Simulation summary

At the HSE06 level, ordered MgSe$_{0.75}$S$_{0.25}$ (P$\bar{4}$3m) shows a theoretical energy band gap of 3.7 eV. According to PBE, monoclinic In4AuAlAs5P (Cm) (in the In4GaAlAs5P lattice) has a theoretical energy band gap of 0.0 eV. According to HSE06@PBE, Cd$_6$S$_5$Se (Cm) has a theoretical energy band gap of 1.9 eV. At the AM05 level, ordered Ga$_{0.25}$In$_{0.25}$Al$_{0.5}$N (P4/mmm) (under 8 GPa) shows a theoretical energy band gap of 1.2 eV. At the HSE06@PBE level, AlInGa6As8 (I-42m) (+1% uniaxial strain along [100]) shows a theoretical energy band gap of 1.4 eV. According to PBEsol+SOC, ordered In$_{0.25}$Al$_{0.75}$Sb (R3m) has a theoretical energy band gap of 0.3 eV. At the r2SCAN+rVV10 level, Sb$_2$Te$_3$ (R$\bar{3}$m) (-1.5% (0001) biaxial strain) shows a theoretical energy band gap of 0.4 eV. When unstrained Sb2Te3 (R-3m) is measured, the band gap is 0.3 eV (300 K). At the PBEsol level, SnC (P6$_3$mc) shows a theoretical energy band gap of 0.9 eV. According to r2SCAN, the potassium chromium bismuth oxide KCrBi2O7 (C2) has a theoretical energy band gap of 0.0 eV. According to vdW-DF, Fe2CoPd (P-6m2) has a theoretical energy band gap of 0.0 eV. At the HSE06 level, a 2D form of ordered InSbSe$_{0.5}$Te$_{2.5}$ (remark: doubtful: the step to a band edge, which was taken from another method's bands, may not hold here) shows a theoretical energy band gap of 0.0 eV. According to vdW-DF-cx, δ′-NbN (P6$_3$/mmc) (under 5 GPa) has a theoretical energy band gap of 0.0 eV. Experimentally, NbN (δ, cubic, Fm-3m) at ambient pressure has a band gap of 0 eV (a metal, no gap). At the r2SCAN level, a 2D form of ordered W$_{0.5}$Mo$_{0.5}$O$_3$ (uniaxial strain ε$_{xx}$ = +1.2%, x ∥ shortest lattice vector) shows a theoretical energy band gap of 1.4 eV. At the vdW-DF-cx level, W$_3$HfS$_8$ (P$\bar{6}$m2) (-3% (0001) biaxial strain) shows a theoretical energy band gap of 0.0 eV. According to PBEsol, MgZnO2 (P3m1) has a theoretical energy band gap of 1.6 eV. As measured, Mg0.5Zn0.5O (alloy) has a band gap of 4.5 eV (film, metastable solid solution). At the LDA level, FeSe (Cmme) (ε$_{biax}$ = +2.4% in the (001) plane, all other strains zero) shows a theoretical energy band gap of 0.0 eV. According to HSE06@PBE, HfSiO$_4$ (Fmmm) has a theoretical energy band gap of 5.9 eV. When HfSiO4 (amorphous) is measured, the band gap is 6.0 eV. According to PBEsol, NaCuO2 (Cmcm) has a theoretical energy band gap of 0.5 eV. According to r2SCAN, Sn$_4$Si$_3$C (P3m1) has a theoretical energy band gap of 0.0 eV. According to HSE06@PBE, CdCl$_2$ (R$\bar{3}$m) (-1.5% uniaxial strain parallel to [1$\bar{1}$00]) has a theoretical energy band gap of 4.7 eV. As measured, unstrained CdCl2 (R-3m) has a band gap of 6.4 eV (single crystal, near-normal-incidence reflectance). At the GW (G0W0 from PBE) level, hexagonal La2O3 (P-3m1) shows a theoretical energy band gap of 5.4 eV. Measurements on La2O3 (P-3m1) find a band gap of 5.4 eV (single crystal, optical absorption edge). At the LDA level, Sc$_2$Ge$_2$Te$_5$ (P$\bar{3}$m1) (+1.6% (10$\bar{1}$0) biaxial strain) shows a theoretical energy band gap of 0.6 eV. According to optB88-vdW, a sheet of GeBi2Te4 (+1.6% biaxial strain in its plane) has a theoretical energy band gap of 0.3 eV. According to GW (G0W0 from PBE), ordered Sc$_{0.5}$Ga$_{0.5}$N (R$\bar{3}$m) has a theoretical energy band gap of 2.7 eV. At the PBEsol level, Si$_4$C$_3$Ge (Cm) (-1% uniaxial strain parallel to [001]) shows a theoretical energy band gap of 0.0 eV. According to PBE, ordered PtGe$_{0.5}$Si$_{0.5}$ (P2$_1$/m) (same cell size and shape as Ni$_2$GeSi) has a theoretical energy band gap of 0.0 eV. At the HSE06 level, CaLiAs (P$\bar{6}$2m) shows a theoretical energy band gap of 2.0 eV. According to HSE06, ordered PbSe$_{0.75}$Te$_{0.25}$ (P4mm) has a theoretical energy band gap of 0.7 eV. At the r2SCAN level, BaCuP (P6$_3$/mmc) (+0.5% uniaxial strain parallel to [0001]) shows a theoretical energy band gap of 0.0 eV. According to PBE+D3(BJ), Zn3HgSe4 (Pm) has a theoretical energy band gap of 0.4 eV. According to HSE06@PBE, ordered InP$_{0.75}$As$_{0.25}$ (Amm2) (-1% uniaxial strain parallel to [001]) has a theoretical energy band gap of 1.0 eV. At the HSE06 level, 1T-HfS2 (P-3m1) shows a theoretical energy band gap of 1.6 eV. As measured, it has a band gap of 1.96 eV (indirect).